How well do first-principles methods describe Pd(NH3)4Cl2·4NH3 (P21/c)?

Volume: lab: 9.56 Å³/atom (123 K, diffraction) | calculated: r2SCAN+rVV10 9.18 Å³/atom